BeAg₂GeTe₃Se (space group No. 1), under biaxial strain of +3% in the (001) plane | DFT-PBEsol | mean atomic volume 26.8 A^3/atom
AsSeBr (space group P63mc) | PBEsol+D3(BJ) | reciprocal of the direction-averaged inverse hole effective mass 0.554 m_e
4H-SiC (space group P63mc), -0.5% biaxial strain in the (10-10) plane | GFN1-xTB (tight binding) | mean atomic volume 11.2 A^3/atom [lab value: unstrained SiC (R3m): volume = 10.33 Å³/atom (diffraction)]
AuInTe$_{2}$ (space group P1, no. 1), -1.6% isotropic strain within the (001) plane | DFT-r2SCAN (remark: without LO-TO splitting) | highest Γ-point phonon frequency 193 cm⁻¹
zinc-blende ZnSe (space group F$\bar{4}$3m, no. 216), +3% strain along the [001] axis, no transverse cell relaxation | GW (G₀W₀@HSE06) | calculated E$_{g}$ 2.74 eV [lab value: ZnSe (F-43m): band gap = 2.7 eV (p-type)]
YIr4In (space group F-43m) | DFT-HSE06 | electronic density of states near the Fermi level (within about 0.2 eV) 0.725 states/eV per atom
CeSH (space group P6$_{3}$/mmc, no. 194) | MACE-MPA-0 (machine-learned potential) (remark: without LO-TO splitting) | highest Γ-point phonon frequency 1117 cm⁻¹
MgYCu$_{2}$ (space group Fm$\bar{3}$m, no. 225) | HISS | softest optical mode frequency at q = 0 (negative if unstable) 75.36 cm⁻¹